Computed values

When Mg2Ta2O7 [P-1, No. 2] is calculated with HSE06, the formation energy is -2.97 eV/atom.
We ran BEEF-vdW on MoMn2B4 [Immm, No. 71] (remark: doubtful: it includes the strain energy of another functional's geometry) and found that its formation energy is -0.47 eV/atom.
When YGaO3 [R-3c, No. 167] is calculated with r²SCAN, the formation energy is -2.95 eV/atom.
We ran r²SCAN on Na5AuBr3Cl [Cm] and found that its formation energy is -1.58 eV/atom.
When alpha-HGaO2 is calculated with PBEsol, the formation energy is -1.66 eV/atom. When HGaO2 (Pnma) is measured, the formation enthalpy is -705.1 kJ/mol (powder, from solubility measurements and heat-capacity entropy).
When HfCuZn [P-6m2, No. 187] is calculated with MACE-MPA-0 (machine-learned potential), the formation energy is -0.19 eV/atom.
We ran PET-OMat-S (machine-learned potential) on AlB4N4P [Cm] and found that its formation energy is -0.79 eV/atom.
When a free-standing 2D crystal of VSiTe [P4/nmm, No. 129] (1 monolayer) is calculated with r²SCAN (remark: doubtful: it includes the strain energy of another functional's geometry), the formation energy is -0.33 eV/atom.